Calculated properties

zinc-blende CdSe (F-43m), (110) surface, 10.8 Å film | HSE06@PBE | ionization energy 6.20 eV; vs measured: CdSe (wurtzite, P63mc): ionisation energy = 6.62 eV ((110) face, photothreshold)
rock-salt LiBr | LDA | volume 18.9 Å³ per atom; vs measured: volume = 20.81 Å³/atom (diffraction)
Si2CGe (R3m, #160) | PBEsol | lattice constant a 3.403 Å | lattice constant c 35.84 Å
HfTi2MoN2 (C2, #5) | r2SCAN | lattice constant a 6.034 Å | lattice constant b 8.650 Å | lattice constant c 4.398 Å | density 8.409 g/cm³ | mean distance to the nearest neighbour 2.053 Å | mean distance from Ti to its 3 nearest neighbours 2.050 Å
NbWSn2S8 (Cm) | PBE+D3(BJ) | lattice constant a 12.24 Å | lattice constant b 6.827 Å | lattice constant c 6.244 Å | density 5.220 g/cm³ | mean distance to the nearest neighbour 2.442 Å | β of the conventional cell 110.1 °
ZrTa (Cmmm), (010) surface, 11.9 Å film | EAM (force field) | surface energy 1.58 J/m²
NbSn2Se6 (C2/m, #12), isolated sheet, 1 layer | PBE+D3(BJ) | formation energy -0.36 eV per atom
Hf2ZrCN2 (Imm2), (010) surface, 9.2 Å film | PBE | work function 2.49 eV
ordered SrIn0.5Al3.5 (C222, #21) | PBEsol | formation energy -0.22 eV per atom
AlSb (P3m1, #156), neutral V_{Al} defect, under +0.8% of biaxial strain in the (0001) plane, 36-atom cell | PBEsol (remark: doubtful) | net spin moment of the cell 0.495 μB | largest spin moment on one atom 0.034 μB
Ti3Pb, (0001) thin film, about 10 Å thick, with Sn for the outermost Pb | r2SCAN | calculated band gap 0.00 eV
ordered PdGe0.5Si0.5 (Pmn21, #31), (100) face, 3.5 Å film | PBE | density of states within about 0.2 eV of the Fermi level 0.403 states/eV per atom
Sn3Hf3S6TeSe5 (P31m, #157) | PBE (remark: doubtful: it includes the strain energy of another functional's geometry) | energy of mixing from SnHfS2Se2 and SnHfS2Te2 in the P3m1 structure 5.871 meV/atom
Ga5PAs4 (Cm), Sb substituting for As (site 3 of 4), 1 in 12 | PBEsol | calculated widest gap near the Fermi level 0.441 eV | calculated gap between filled and empty levels 0.441 eV; vs measured: undoped GaP0.2As0.8 (alloy, F-43m): band gap = 1.65 eV (300 K, direct, electroreflectance)
WMoCuAl5 (P4/mmm, #123), Sn_{Al} defect (next to 8 Al and 4 W), 1 in 20 | PBEsol | lattice constant a 3.782 Å | lattice constant c 8.220 Å | mean distance from the doped site to its 12 nearest neighbours 2.858 Å | change in volume per atom 1.657 %
Al5InTe3Se3, sheet | r2SCAN (remark: doubtful) | electron affinity 3.49 eV